Calculated properties

BaCaTc2O6 in #146 / DFT-HSE06 / calculated E_g 2.7 eV
K2LiRhH6 in Fm-3m / DFT-HSE06 / calculated E_g 3.9 eV
Rh2Te6O15 in #148 / HSE06+D3 / calculated E_g 1.9 eV
V3NiSb5 in #69 / r²SCAN+rVV10 / calculated E_g 0.0 eV
SrAgNbO4 in Cmc21 / DFT-r2SCAN / calculated E_g 2.5 eV
Ag5BiSeS3 in P21 / r²SCAN+rVV10 / calculated E_g 0.0 eV
ZnZrTe3 in #194 / r²SCAN+rVV10 (remark: without spin-orbit coupling) / calculated E_g 0.2 eV
SiO2 in I-42d / DFT-HSE06 / calculated E_g 7.7 eV; vs observed: SiO2 (phase not stated): band gap = 9.0 eV (indirect)
Mn3Pd4Sn in Im-3m / DFT-r2SCAN / calculated E_g 0.0 eV
K2PtO4 in #139 / DFT-HSE06 / calculated E_g 1.0 eV
Co3MnF12 in #15 / DFT-HSE06 / calculated E_g 2.1 eV
ZnGa2Al2As4S in #160 / DFT-HSE06 / calculated E_g 1.7 eV
LuAl3O6 in #14 / r²SCAN+rVV10 / calculated E_g 6.1 eV
Tl2Ba2GeSe5 in P21 / DFT-r2SCAN / calculated E_g 1.6 eV
γ-Ge3N4 / DD-r²SCANH with spin-orbit coupling / calculated E_g 3.8 eV
beta-SnSe in Cmcm / G0W0 with spin-orbit coupling / calculated E_g 0.6 eV; vs observed: SnSe (orthorhombic GeS type, Pnma): band gap = 0.9 eV
CrNb9O7 in #123 / r²SCANh / calculated E_g 0.0 eV
AuRhO2 in #166 / r²SCANh / calculated E_g 1.5 eV
InSbSe3 in #12 / r²SCAN+rVV10 / calculated E_g 0.9 eV; vs observed: InSbSe3 (α, orthorhombic): band gap = 1.1 eV
CrO in #131 / DFT-HSE06 / calculated E_g 2.8 eV
V3FeCoPd2Zn in #99 / DFT-r2SCAN / calculated E_g 0.0 eV
CrNb2S4 in P-3m1 / r²SCAN+rVV10 / calculated E_g 0.0 eV
Cs15Bi(PO4)4Se4 in P1 / DFT-HSE06 / calculated E_g 2.1 eV
Ag5S3 in #215 / r²SCAN+rVV10 / calculated E_g 0.0 eV
Ti8C in Fm-3m / DFT-r2SCAN / calculated E_g 0.0 eV
Pt2CrTiO6 in #2 / r²SCAN+U / calculated E_g 0.0 eV
PtSO4 in #229 / DFT-HSE06 / calculated E_g 2.4 eV
RbCr2OsO6 in #182 / r²SCAN+U / calculated E_g 1.6 eV
chalcopyrite ZnGeAs2 / DFT-HSE06 / calculated E_g 1.1 eV; vs observed: band gap = 1.15 eV (chalcopyrite, 300 K)
Mg2SiB48C2 in #21 / DFT-HSE06 / calculated E_g 2.2 eV
Be4BO4N in #36 / DFT-HSE06 / calculated E_g 8.5 eV
Ge2S3 in #148 / r²SCAN+rVV10 / calculated E_g 2.1 eV